DFT results

We ran PBEsol on a 2D form of MoPtSe2Te2 (constrained to the ZrPtSe2Te2 lattice) and found that its density of states within about 0.2 eV of the Fermi level is 0.585 states/eV per atom, its spin polarisation near the Fermi level is -16.79 % and its largest spin moment on one atom is 0.515 μB.
When monoclinic ScGaAl2N4 in Pm, monoclinic (+1.5% biaxial strain parallel to (010)) is calculated with PBEsol, the lattice constant a is 5.216 Å, the lattice constant b is 3.186 Å, the lattice constant c is 5.683 Å, the density is 3.950 g/cm³, the mean distance to the nearest neighbour is 1.931 Å and the shortest distance from Al to its first shell of neighbours is 1.894 Å.
When tetragonal ZnCuO2 in P4mm, tetragonal (constrained to the ZnSnO2 lattice) is calculated with PBEsol (remark: doubtful), the density of states within about 0.2 eV of the Fermi level is 0.266 states/eV per atom.
We ran PBEsol on cubic Li2AgAl in F-43m, cubic and found that its density is 4.052 g/cm³, its mean distance to the nearest neighbour is 2.705 Å, its lattice constant a is 6.247 Å and its mean distance from the Al site to its 8 nearest neighbours is 2.705 Å. As measured, it has a = 6.35 Å (diffraction).
When monoclinic Fe3CoB4 in Pm, monoclinic is calculated with PBEsol, the lattice constant a is 3.933 Å, the lattice constant b is 2.964 Å, the lattice constant c is 5.275 Å, the density is 7.283 g/cm³, the mean distance to the nearest neighbour is 1.951 Å and the β of the conventional cell is 90.39 °.
When rhombohedral MgB2ZrO6 in R-3, rhombohedral is calculated with LDA, the volume is 9.7 Å³ per atom.
We ran PBE on hexagonal ZrTaN2 in P-6m2, hexagonal and found that its density is 9.355 g/cm³, its mean distance to the nearest neighbour is 2.146 Å, its lattice constant a is 3.717 Å, its lattice constant c is 4.453 Å and its mean distance from the Ta site to its 5 nearest neighbours is 2.178 Å.
When rhombohedral SnGeSeTe in R3m, rhombohedral (+3% [0001] uniaxial strain) is calculated with PBE, the mean transverse strain is -0.589 %.
We ran PBE+D3(BJ) on trigonal ordered In0.5Ga0.5Se in P-3m1, trigonal (remark: without LO-TO splitting) and found that its highest zone-center phonon is 264 cm⁻¹.
When GaN is calculated with PBE, the volume is 12.1 Å³ per atom. As measured, GaN (P63mc) has a volume of 11.52 Å³/atom (diffraction).
When tetragonal Hf3SnO8 in P-4m2, tetragonal is calculated with MACE-MPA-0 (machine-learned potential), the volume is 11.4 Å³ per atom.
When tetragonal CoCuAl in I4mm, tetragonal is calculated with PBEsol (remark: without LO-TO splitting), the highest zone-center phonon is 328 cm⁻¹.
We ran PBEsol on orthorhombic ordered Sn0.5Si0.5O2 in Cmmm, orthorhombic (+2.4% biaxial strain parallel to (001)) and found that its lowest optical phonon at the zone centre (negative if imaginary) is 149.1 cm⁻¹.
We ran PET-OMat-S (machine-learned potential) on α-GeTe in R3m, rhombohedral and found that its shear modulus (Hill average) is 19.42 GPa, its Young's modulus (Hill average) is 47.71 GPa, its elastic constant C11 is 71.47 GPa, its elastic constant C12 is 20.04 GPa, its elastic constant C13 is 18.89 GPa and its elastic constant C33 is 29.57 GPa. In experiments on it, the shear modulus is 20 GPa (resonant ultrasound spectroscopy at room temperature) and the Young's modulus is 50.9 GPa (resonant ultrasound spectroscopy at room temperature).
We ran PW91 on tetragonal MnNi2Si in P42/mmc, tetragonal (remark: not the ground state; doubtful: the average over energy may be far from the value at the Fermi level itself, and can even change the other way) and found that its density of states within about 0.4 eV of the Fermi level is 0.697 states/eV per atom.
We ran SCAN on rhombohedral CaB2PtO6 in R-3, rhombohedral (+0.5% biaxial strain parallel to (10-10)) (remark: doubtful) and found that its hole mass (harmonic mean over directions) is 2.159 m_e.
When trigonal HgGe2SnTe5 in P3m1, trigonal is calculated with r2SCAN+rVV10 (remark: doubtful: it includes the strain energy of another functional's geometry), the formation energy is -0.06 eV per atom.
When monoclinic ordered In0.5Ga0.5As in Cm, monoclinic is calculated with PBE, the volume is 26.6 Å³ per atom.
We ran LDA on trigonal ZrSe2 in P-3m1, trigonal (remark: without LO-TO splitting) and found that its highest zone-center phonon is 252 cm⁻¹.
When monoclinic ordered ReSe0.75Te1.25 in Pm, monoclinic is calculated with LDA, the calculated band gap is 0.00 eV.
When orthorhombic AgIn2Sn in Cmmm, orthorhombic is calculated with PBE (remark: doubtful), the mean Fermi velocity is 9.430 10⁵ m/s.
When monoclinic AgBeN in P21/c, monoclinic is calculated with PBEsol, the lowest optical phonon at the zone centre (negative if imaginary) is 49.82 cm⁻¹.
We ran r²SCAN on monoclinic Au3CuSn4 in C2/m, monoclinic (+1% biaxial strain parallel to (001)) and found that its lattice constant a is 13.29 Å, its lattice constant b is 4.380 Å, its lattice constant c is 7.400 Å, its density is 10.61 g/cm³, its mean distance to the nearest neighbour is 2.734 Å and its shortest distance from Au to its first shell of neighbours is 2.626 Å.
We ran GFN1-xTB (tight binding) on orthorhombic WTi2VS8 in Cmm2, orthorhombic (+1.2% biaxial strain parallel to (001)) (remark: doubtful: it relaxed to a cell whose proportions differ from the given one's by over 8%) and found that its volume is 18.6 Å³ per atom.
When orthorhombic Gd3Ag4Ge4 in Immm, orthorhombic is calculated with PBE+U, the formation energy is -0.52 eV per atom.
We ran PBE on orthorhombic MoSi2C3 in Imm2, orthorhombic (-2.25% [100] uniaxial strain) and found that its lattice constant a is 2.984 Å, its lattice constant b is 9.672 Å, its lattice constant c is 4.665 Å, its density is 4.641 g/cm³, its mean distance to the nearest neighbour is 1.906 Å and its shortest distance from Si to its first shell of neighbours is 1.873 Å.
When Ag2CuSn in Pm is calculated with optB88-vdW, the density of states within about 0.2 eV of the Fermi level is 0.271 states/eV per atom.
When AlB2-type ZrB2 in P6/mmm, hexagonal is calculated with revPBE, the lowest optical phonon at the zone centre (negative if imaginary) is 443.8 cm⁻¹.
When rhombohedral NiAl in R-3m, rhombohedral is calculated with LDA, the density of states within about 0.2 eV of the Fermi level is 0.405 states/eV per atom and the mean Fermi velocity is 6.286 10⁵ m/s.
We ran PBE on monoclinic ordered In0.5Ga1.5O3 in Cm, monoclinic (+1.5% biaxial strain parallel to (010)) and found that its longest distance from Ga to its first shell of neighbours is 2.154 Å and its strain normal to the (010) plane is -0.850 %.
We ran PET-MAD-S 1.6+D3(BJ) (machine-learned potential) on orthorhombic MgCdHg2Te4 in Pmm2, orthorhombic (+1.5% [001] uniaxial strain) and found that its volume is 34.4 Å³ per atom.
We ran r2SCAN+rVV10 on tetragonal KBiPb2O6 in I-42m, tetragonal and found that its calculated smallest direct gap is 1.279 eV.